First-principles data

ScTlO2 (R-3m) / HSE06 / computed smallest direct band-gap energy E_g,dir: 1.73 eV / computed fundamental gap including spin–orbit effects: 1.30 eV / mass density: 8.01 g/cm^3 / signed distance to the hull of all other phases (positive above): 123 meV atom⁻¹
Sr3AsN (P63/mmc) / HSE06 / computed smallest direct band-gap energy E_g,dir: 1.23 eV / mass density: 4.43 g/cm^3 / signed distance to the hull of all other phases (positive above): 63 meV atom⁻¹
NbSrO2N (I4cm) / HSE06 / computed smallest direct band-gap energy E_g,dir: 2.87 eV; vs expt.: NbSrO2N (alloy, I4/mcm): band gap = 1.9 eV (optical absorption edge)
ordered SnSe0.5S0.5 (Pmc21) / HSE06 / computed smallest direct band-gap energy E_g,dir: 1.55 eV / computed fundamental gap including spin–orbit effects: 1.00 eV / mass density: 5.43 g/cm^3 / signed distance to the hull of all other phases (positive above): 5 meV atom⁻¹
Zn2SiSe4 (I-4) / HSE06 / computed smallest direct band-gap energy E_g,dir: 2.77 eV
Sb2Se2S (R-3m) / HSE06 / computed smallest direct band-gap energy E_g,dir: 0.16 eV; vs expt.: Sb2Se2S (alloy, Pnma): band gap = 1.25 eV (nanostructure, optical absorption)
perovskite BaZrS3 (Pnma) / r²SCAN+rVV10 / computed smallest direct band-gap energy E_g,dir: 1.33 eV; vs expt.: band gap = 1.81 eV (distorted perovskite, ceramic, 300 K, photoluminescence)
GaRhVLi (F-43m) / HSE06 / computed smallest direct band-gap energy E_g,dir: 1.05 eV
AuCsI2Br (I4/mmm) / HSE06 / computed smallest direct band-gap energy E_g,dir: 0.79 eV
Rb3BrF2 (Immm) / HSE06 / computed smallest direct band-gap energy E_g,dir: 5.71 eV
Li2PdBr6 (P-31m) / HSE06 / computed smallest direct band-gap energy E_g,dir: 2.14 eV
Sm4O4Se3 (Amm2) / HSE06 (remark: 4f levels left out) / computed smallest direct band-gap energy E_g,dir: 2.18 eV; vs expt.: band gap = 1.9 eV (diffuse reflectance)
HgIBr (Pmmn) / HSE06 / computed smallest direct band-gap energy E_g,dir: 2.00 eV; vs expt.: HgIBr (alloy, Cmc21): band gap = 2.7 eV (approximate absorption edge from UV-vis diffuse reflectance)
ordered CrSe0.5S0.5 (C222) / r2SCAN / computed smallest direct band-gap energy E_g,dir: 0.92 eV
BaCdO2 (Cmcm) / r2SCAN / computed smallest direct band-gap energy E_g,dir: 1.79 eV
TiOF2 (I4cm) / HSE06 / computed smallest direct band-gap energy E_g,dir: 4.99 eV
LiBH4 (P213) / HSE06 / computed smallest direct band-gap energy E_g,dir: 7.48 eV
Ti2PbSrO6 (Pmc21) / HSE06 / computed smallest direct band-gap energy E_g,dir: 3.81 eV
W2Cu2O6Se (Fd-3m) / r2SCAN / computed smallest direct band-gap energy E_g,dir: 0.17 eV
SnMgNa2S4 (P2/m) / HSE06 / computed smallest direct band-gap energy E_g,dir: 1.88 eV
CsAgBr2 (Cmcm) / HSE06 / computed smallest direct band-gap energy E_g,dir: 3.78 eV
MgThAsN (P4/nmm) / HSE06 / computed smallest direct band-gap energy E_g,dir: 1.73 eV / mass density: 7.16 g/cm^3
antiperovskite Na3OCl / HSE06 / computed smallest direct band-gap energy E_g,dir: 3.63 eV
GaTl2LiF6 (Fm-3m) / HSE06 / computed smallest direct band-gap energy E_g,dir: 5.36 eV